First-principles data

With revPBE, we obtain for Cs2KMnF6 (Fm-3m) a total magnetic moment per atom of 0.40 Bohr magnetons per atom. As measured, Al5Co2 (P63/mmc) has a formation enthalpy of -70 kcal/mol, or -0.434 eV/atom (298 K). Calculations on Al5Co2 (P63/mmc) with vdW-DF3-opt2 yield a ΔE_f of -0.47 eV atom⁻¹. When Zn2CaN2 (P-3m1) is measured, a = 3.464, c = 6.01 Å (powder X-ray diffraction). With HSEsol, we obtain for Zn2CaN2 (P-3m1) a lattice parameter a of 3.416 Å and a cell parameter along the c axis of 5.920 Å. When Zr5Si3 (P63/mcm) is measured, the formation enthalpy is -613 kJ/mol, or -0.794 eV/atom. Calculations on Mn5Si3-type Zr5Si3 with r²SCANh yield a ΔE_f of -0.90 eV atom⁻¹. As measured, Mg2GeSe4 (Pnma) has a band gap of 2.02 eV (orthorhombic, single crystal). Calculations on olivine-type Mg2GeSe4 (geometry: r2SCAN) with DD-RSH-CAM with spin-orbit coupling yield a computed bandgap of 2.83 eV. When CrB2 (P6/mmm) is measured, the bulk modulus is 228 GPa. With vdW-DF3-opt2, we obtain for AlB2-type CrB2 (P6/mmm) a compression modulus of 267 GPa. When GaTiNi2 (Fm-3m) is measured, the volume is 12.71 Å³/atom (diffraction). With revPBE, we obtain for L21 GaTiNi2 a V/N of 13.0 Å3/atom. With RPBE, we obtain for monoclinic NdPO4 (remark: 4f levels left out) a computed bandgap of 5.65 eV. When LaTi2Al20 (Fd-3m) is measured, a = 14.771 Å (298 K, diffraction). With rVV10, we obtain for LaTi2Al20 (Fd-3m) a lattice parameter a of 14.747 Å. In the lab, Mn2P2O7 (C2/m) shows a = 6.62, b = 8.578, c = 4.538 Å (powder, 296 K, X-ray diffraction, on the paper's own axes). Calculations on thortveitite-type Mn2P2O7 with r²SCAN0 yield a lattice parameter a of 6.596 Å, a lattice parameter b of 8.548 Å, a cell parameter along the c axis of 4.534 Å and a unit-cell angle β of 102.57 °. Calculations on alpha-Bi2Mg3 with OFR2 yield a V/N of 27.1 Å3/atom. Experimentally, Nd2Te3 (phase not stated) has a formation enthalpy of -190 kcal/mol (298 K). Calculations on Nd2Te3 (Pnma) with BEEF-vdW yield a ΔE_f of -1.45 eV atom⁻¹.